Computed values

Within DFT (PBE), the (11-20) facet of trigonal Al2AsSb (P3m1) (6.3 Å film) is found to have a CBM depth below vacuum of 4.49 eV.
Within DFT (PBEsol), the (110) surface of zinc-blende ZnS (F-43m) (9.5 Å film) is found to have a surface energy of 0.53 J m-2.
monoclinic cadmium magnesium zinc oxide Cd2Mg3ZnO6 (Cm) was studied in MACE-MPA-0 (machine-learned potential), where its GH equals 31.31 GPa, its Hill-averaged Young's modulus equals 84.96 GPa, its Γ-point frequency of the computational cell's topmost phonon branch equals 550.7 cm^-1, its E_mix (ref. CdZn2O3 and CdMg2O3, both Cm) equals -4.428 meV per atom, its VRH Poisson's ratio equals 0.357 and its longitudinal sound velocity vl (polycrystalline) equals 5.498 km s⁻¹.
Within DFT-LDA, the (010) facet of monoclinic lead tin sulfide Pb3Sn2S5 (C2/m) (11.7 Å film) is found to have a CBM depth below vacuum of 3.57 eV.
The (0001) facet of t-Te (7.9 Å film) was studied in DFT-LDA, where its work function equals 4.73 eV. In experiments on Te (P3121), the work function is 4.73 eV (approximate, photoelectric threshold).
CsCl-type LiPd (Pm-3m) was studied in revPBE, where its heat of formation equals -0.41 eV/atom.
Within DFT (PBE), monoclinic YSc4AlGaN7 (Cm) (remark: doubtful: it includes the strain energy of another functional's geometry) is found to have an E_mix (ref. YSc4Al2N7 and YSc4Ga2N7, both Cm) of -2.063 meV per atom.
The (0001) facet of α-quartz SiO2 (P3_121) (5.5 Å film) was studied in HSE03, where its theoretical minimum direct energy gap equals 4.842 eV. Experimentally, bulk SiO2 (P42/mnm) has an optical gap of 8.75 eV (single crystal, 290 K, optical absorption threshold).